{"compound": "boron thiophosphate (BPS₄)", "space_group": "I4̄, no. 82", "method": "PBE0", "calculated smallest direct gap [eV]": 4.037, "experimental value": "BPS4 (alloy, Ibam): band gap = 3.3 eV (UV-vis-NIR spectroscopy)"}
{"compound": "lithia (Li₂O)", "space_group": "Fm3̄m, no. 225", "system": "-1.2% isotropic strain within the (111) plane", "method": "HSE06@PBE", "calculated smallest direct gap [eV]": 7.211}
{"compound": "cubic diamond (carbon)", "system": "+1% isotropic strain within the (001) plane", "method": "HSE06@PBE", "calculated smallest direct gap [eV]": 6.652, "experimental value": "unstrained C (diamond, Fd-3m): smallest direct gap = 7.3 eV (298 K)"}
{"compound": "BaCa₂As₂", "space_group": "P3̄m1, no. 164", "method": "PBEsol", "calculated smallest direct gap [eV]": 1.409}
{"compound": "rock salt calcium selenide", "method": "HSE06", "calculated smallest direct gap [eV]": 4.024, "experimental value": "smallest direct gap = 4.9 eV"}
{"compound": "cubic zinc telluride", "system": "uniaxial [111] strain of +3%, laterally clamped", "method": "PBEsol", "calculated smallest direct gap [eV]": 1.051, "experimental value": "unstrained ZnTe (F-43m): band gap = 2.26 eV (298 K)"}
{"compound": "lonsdaleite silicon", "system": "external pressure of 8 GPa", "method": "PBEsol", "remark": "doubtful: the gap is so narrow that the bands may be crossed or inverted", "calculated smallest direct gap [eV]": 1.174, "experimental value": "Si (diamond, Fd-3m) at ambient pressure: smallest direct gap = 3.35 eV (0 K, at zone centre)"}
{"compound": "Li2CN2", "space_group": "I4/mmm", "system": "-1% uniaxial strain along [001]", "method": "GW (G0W0@PBEsol)", "calculated smallest direct gap [eV]": 5.922}
{"compound": "w-boron nitride", "space_group": "P6₃mc, no. 186", "system": "-3.6% (101̄0) biaxial strain, out-of-plane dimension fixed", "method": "HSE06@PBE", "calculated smallest direct gap [eV]": 9.590, "experimental value": "BN (hexagonal (layered), P63/mmc): smallest direct gap = 6.42 eV (film, 300 K, photocurrent excitation spectroscopy)"}
{"compound": "MgZn₃Te₄", "space_group": "I4̄2m, no. 121", "method": "HSE06@PBE", "calculated smallest direct gap [eV]": 2.326, "experimental value": "MgZn3Te4 (alloy, F-43m): band gap = 2.4 eV (UV-vis-NIR transmittance)"}
{"compound": "rubidium bromide (RbBr)", "space_group": "Fm3̄m, no. 225", "system": "fixed KBr cell", "method": "HSE06@PBE", "calculated smallest direct gap [eV]": 5.866, "experimental value": "unstrained RbBr (rocksalt, Fm-3m): band gap = 7.4 eV"}
{"compound": "lithium iodide (LiI)", "space_group": "Fm3̄m, no. 225", "system": "-1.5% isotropic strain within the (001) plane", "method": "mBJ", "calculated smallest direct gap [eV]": 5.817, "experimental value": "unstrained LiI (NaCl structure, Fm-3m): band gap = 6.1 eV"}
{"compound": "zinc blende gallium(III) arsenide", "space_group": "F4̄3m, no. 216", "system": "+1.5% shear, axes [110] and [001]", "method": "GW (G0W0@PBE)", "calculated smallest direct gap [eV]": 1.146, "experimental value": "unstrained GaAs (cubic, F-43m): band gap = 1.4 eV (298 K)"}
{"compound": "antifluorite sodium sulphide", "space_group": "Fm3̄m, no. 225", "system": "+1% isotropic strain within the (001) plane", "method": "GW (G0W0@PBE)", "calculated smallest direct gap [eV]": 4.142}
{"compound": "CdZnS2", "space_group": "P-4m2", "method": "HSE06@PBE", "calculated smallest direct gap [eV]": 2.423}
{"compound": "tetragonal PbTiO3", "space_group": "P4mm", "method": "PBEsol", "remark": "doubtful", "calculated smallest direct gap [eV]": 2.369}